MoGeSi (I4mm) / PBE / elastic stiffness constant C44 162.3 GPa / mean Fermi speed 4.236 10⁵ m/s
Ta2VC3 (I4/mmm) / PET-OMat-S (machine-learned potential) / elastic stiffness constant C44 154.6 GPa
BaCu3Ga4 (P4/mmm) / PET-OMat-S (machine-learned potential) / elastic stiffness constant C44 25.11 GPa / Poisson's ratio (Voigt–Reuss–Hill average) 0.327 / v_L (polycrystal) 3.620 km/s / polycrystalline transverse sound velocity 1.837 km/s / θ_D^el 228.4 K
SrCaCr2O4 (I4/mmm) / SevenNet-0 (machine-learned potential) (remark: not the ground state) / elastic stiffness constant C44 25.82 GPa / Poisson's ratio (Voigt–Reuss–Hill average) 0.269 / v_L (polycrystal) 5.963 km/s / polycrystalline transverse sound velocity 3.355 km/s / θ_D^el 464.3 K
face-centered cubic copper / SCAN / elastic stiffness constant C44 88.08 GPa / Poisson's ratio (Voigt–Reuss–Hill average) 0.334 / v_L (polycrystal) 5.194 km/s / polycrystalline transverse sound velocity 2.593 km/s / θ_D^el 386.3 K [lab value: C44 75 GPa (cubic, single crystal, 298 K), Poisson's ratio 0.343 (rolled), longitudinal speed of sound 4660 m/s (ultrasonic), transverse speed of sound 2.27 km/s (298 K), Debye temperature 320 K (approximate, rounded value)]
In2CS (P3m1) / MACE-MPA-0 (machine-learned potential) / elastic stiffness constant C44 9.48 GPa / Poisson's ratio (Voigt–Reuss–Hill average) 0.308 / v_L (polycrystal) 3.488 km/s / polycrystalline transverse sound velocity 1.836 km/s / θ_D^el 221.6 K
Al4TeSe2S (P3m1) / SevenNet-l3i5+D3(BJ) (machine-learned potential) / elastic stiffness constant C44 5.27 GPa / Poisson's ratio (Voigt–Reuss–Hill average) 0.279
PtRhCo2 (R-3m) / MACE-MPA-0 (machine-learned potential) / elastic stiffness constant C44 99.92 GPa / Poisson's ratio (Voigt–Reuss–Hill average) 0.288 / v_L (polycrystal) 5.405 km/s / polycrystalline transverse sound velocity 2.947 km/s / θ_D^el 412.4 K
GaIn6As5Sb2 (R3m) / PET-MAD-S 1.6 (machine-learned potential) / elastic stiffness constant C44 21.53 GPa / Poisson's ratio (Voigt–Reuss–Hill average) 0.302 / empirically estimated Vickers hardness 3.557 GPa / v_L (polycrystal) 3.867 km/s / polycrystalline transverse sound velocity 2.060 km/s / θ_D^el 222.0 K
ScGa2AlO6 (R3) / MACE-MPA-0 (machine-learned potential) / elastic stiffness constant C44 75.08 GPa / Poisson's ratio (Voigt–Reuss–Hill average) 0.301 / v_L (polycrystal) 7.684 km/s / polycrystalline transverse sound velocity 4.097 km/s / θ_D^el 630.0 K
Hf3Co3Ge2Si (P-6) / PET-OMat-S (machine-learned potential) / elastic stiffness constant C44 113.6 GPa / Poisson's ratio (Voigt–Reuss–Hill average) 0.299 / v_L (polycrystal) 5.008 km/s / polycrystalline transverse sound velocity 2.680 km/s / θ_D^el 361.6 K
LiRhSc2 (Fm-3m) / r2SCAN / elastic stiffness constant C44 20.81 GPa / Poisson's ratio (Voigt–Reuss–Hill average) 0.361 / v_L (polycrystal) 5.178 km/s / polycrystalline transverse sound velocity 2.416 km/s / θ_D^el 311.9 K
fcc iridium (Fm-3m) / PBE / elastic stiffness constant C44 256.8 GPa / Poisson's ratio (Voigt–Reuss–Hill average) 0.238 / v_L (polycrystal) 5.410 km/s / polycrystalline transverse sound velocity 3.172 km/s / θ_D^el 429.4 K [lab value: C44 256 GPa (fcc, 298 K), Poisson's ratio 0.2495 (cubic, 298 K), longitudinal speed of sound 5.38 km/s (298 K), transverse speed of sound 3.29 km/s (polycrystal), Debye temperature 425 K (fcc, 0 K)]
LiBiZr2O6 (R3) / MACE-MPA-0 (machine-learned potential) / elastic stiffness constant C44 25.44 GPa / Poisson's ratio (Voigt–Reuss–Hill average) 0.316 / v_L (polycrystal) 4.656 km/s / polycrystalline transverse sound velocity 2.416 km/s / θ_D^el 334.7 K
niobium mononitride (NbN) (Fm-3m) / AM05 / elastic stiffness constant C44 78.71 GPa / Poisson's ratio (Voigt–Reuss–Hill average) 0.320 / v_L (polycrystal) 7.896 km/s / polycrystalline transverse sound velocity 4.063 km/s / θ_D^el 615.0 K [lab value: C44 117 GPa (295 K, neutron scattering), Poisson's ratio 0.26 (sound velocity), Debye temperature 363 K (calorimetric, heat capacity); NbN (hexagonal epsilon-NbN, P63/mmc): longitudinal speed of sound 8.77 km/s (ceramic, 300 K, ultrasonic interferometry), transverse speed of sound 4.91 km/s (ceramic, 300 K, ultrasonic interferometry)]
ordered In0.25Ga0.75Te (P3m1) / PET-MAD-S 1.6+D3(BJ) (machine-learned potential) / elastic stiffness constant C44 10.82 GPa
Sn3SSe2 (P-3m1), at the lattice parameters of Pb3SSe2 / PBEsol (remark: doubtful) / elastic stiffness constant C44 38.28 GPa / Poisson's ratio (Voigt–Reuss–Hill average) 0.219 / v_L (polycrystal) 3.777 km/s / polycrystalline transverse sound velocity 2.265 km/s / θ_D^el 247.3 K
NiRhAl3 (P3m1) / SevenNet-l3i5 (machine-learned potential) / elastic stiffness constant C44 48.36 GPa
Sc2GaN3 (P-3m1), on the lattice of Sc2AlN3 / SevenNet-0 (machine-learned potential) / elastic stiffness constant C44 112.8 GPa
ZrGe5N8 (R-3m) / SevenNet-l3i5 (machine-learned potential) / elastic stiffness constant C44 109.5 GPa / Poisson's ratio (Voigt–Reuss–Hill average) 0.253 / v_L (polycrystal) 7.490 km/s / polycrystalline transverse sound velocity 4.309 km/s / θ_D^el 641.4 K
Ti2MnFe (P4/mmm) / PET-OMat-S (machine-learned potential) / elastic stiffness constant C44 57.21 GPa / Poisson's ratio (Voigt–Reuss–Hill average) 0.313 / v_L (polycrystal) 6.444 km/s / polycrystalline transverse sound velocity 3.363 km/s / θ_D^el 475.5 K
CdZn2Te3 (P63mc) / PET-OMat-S (machine-learned potential) / elastic stiffness constant C44 16.00 GPa
Sn2Ge5Si5 (P3m1) / GFN1-xTB (tight binding) / elastic stiffness constant C44 23.50 GPa / Poisson's ratio (Voigt–Reuss–Hill average) 0.327 / empirically estimated Vickers hardness 3.981 GPa / v_L (polycrystal) 4.965 km/s / polycrystalline transverse sound velocity 2.519 km/s / θ_D^el 288.7 K
barium hydride fluoride (BaHF) (F-43m) / LDA / elastic stiffness constant C44 27.71 GPa / Poisson's ratio (Voigt–Reuss–Hill average) 0.293 / v_L (polycrystal) 4.286 km/s / polycrystalline transverse sound velocity 2.321 km/s / θ_D^el 289.3 K
ScLuTi2O6 (P-3m1) / MACE-MPA-0 (machine-learned potential) / elastic stiffness constant C44 67.03 GPa / Poisson's ratio (Voigt–Reuss–Hill average) 0.353 / v_L (polycrystal) 6.709 km/s / polycrystalline transverse sound velocity 3.201 km/s / θ_D^el 467.2 K
Ba2MnS3 (P-6) / SevenNet-0 (machine-learned potential) (remark: doubtful: it relaxed to a cell whose proportions differ from the given one's by over 8%) / elastic stiffness constant C44 6.71 GPa / Poisson's ratio (Voigt–Reuss–Hill average) 0.357 / v_L (polycrystal) 3.385 km/s / polycrystalline transverse sound velocity 1.596 km/s / θ_D^el 159.5 K
Ni8CN (P4/mmm) / MACE-MPA-0 (machine-learned potential) / elastic stiffness constant C44 61.66 GPa
hafnia (HfO2) (P42/nmc) / PET-OMat-S+D3(BJ) (machine-learned potential) / elastic stiffness constant C44 26.60 GPa / Poisson's ratio (Voigt–Reuss–Hill average) 0.330 [lab value: HfO2 (phase not stated): Poisson's ratio 0.25 (bulk value)]
titanium mononitride (TiN) (Fm-3m), at the lattice parameters of ZrN / PBEsol / elastic stiffness constant C44 125.5 GPa / Poisson's ratio (Voigt–Reuss–Hill average) 0.134 / v_L (polycrystal) 6.679 km/s / polycrystalline transverse sound velocity 4.343 km/s / θ_D^el 619.7 K [lab value: unstrained TiN (B1, Fm-3m): Debye temperature 636 K (calorimetric, computed per mole of metal atoms only, low-temperature specific heat); unstrained TiN (cubic, Fm-3m): Poisson's ratio 0.19]
YPbPS (P4/mmm) / PBE / elastic stiffness constant C44 25.79 GPa
bcc antimony / r2SCAN / elastic stiffness constant C44 28.13 GPa / Poisson's ratio (Voigt–Reuss–Hill average) 0.320 / v_L (polycrystal) 3.648 km/s / polycrystalline transverse sound velocity 1.877 km/s / θ_D^el 209.1 K [lab value: Sb (R-3m): Poisson's ratio 0.251, longitudinal speed of sound 3.4 km/s (solid, probably near melting point), transverse speed of sound 1800 m/s, or 1.8 km/s (295 K), Debye temperature 211 K (low-temperature value)]
face-centered cubic gold / r2SCAN / elastic stiffness constant C44 26.68 GPa [lab value: C44 40 GPa (single crystal)]